Calculated properties

Within PET-OMat-S (machine-learned potential), YCoGa₅ in P4/mmm is found to have a volume of 17.5 Å³ per atom. CoB₂SnO₆ in R3̄ was studied in DFT (r2SCAN), where its volume equals 9.6 Å³ per atom. V₃W₆Mo₂ in C2/m was studied in DFT (r2SCAN), where its volume equals 15.1 Å³ per atom. Within PET-OMat-S (machine-learned potential), Ag₃BiSe₄ in I4̄2m is found to have a volume of 29.1 Å³ per atom. Within hybrid DFT (HSE06), A15 Ti₃Ir is found to have a volume of 15.5 Å³ per atom. As measured, Ti3Ir (Pm-3n) has a volume of 15.64 Å³/atom (diffraction). Within DFT (PBEsol), Au3In in I4/mmm is found to have a volume of 18.0 Å³ per atom. Experimentally, Au3In (Pmmn) has a volume of 17.98 Å³/atom (diffraction). Within MACE-MPA-0 (machine-learned potential), Nb₃Pt₄ in I4/mmm is found to have a volume of 16.8 Å³ per atom. Hf₄NbSe₅Te₅ in P3m1 was studied in r2SCAN+rVV10, where its volume equals 27.3 Å³ per atom. Within DFT (r2SCAN), Hf₂FeSi in Pmmn is found to have a volume of 17.0 Å³ per atom. Ca₂MnSe₃ in Cmcm (spin-restricted) was studied in DFT (r2SCAN), where its volume equals 23.9 Å³ per atom. Within DFT (r2SCAN), RbCrSe2 in C2/c is found to have a volume of 31.5 Å³ per atom. Pt5Cu7 in Cm (+3% biaxial strain in the (001) plane) was studied in DFT (r2SCAN), where its volume equals 13.4 Å³ per atom. Within SOGGA, MgSnS₂ in P4/nmm is found to have a volume of 20.8 Å³ per atom. TaNb2Ni2Al7 in Cm (+2% biaxial strain in the (100) plane) was studied in DFT (PBEsol), where its volume equals 15.3 Å³ per atom. cubic perovskite CsCdF₃ in Pm3̄m was studied in PET-MAD-S 1.6+D3(BJ) (machine-learned potential), where its volume equals 17.7 Å³ per atom. Within PET-MAD-S 1.6 (machine-learned potential), ScIn₃S₆ in R32 (R32 chemical order, 50% hetero-pairs) is found to have a volume of 22.1 Å³ per atom.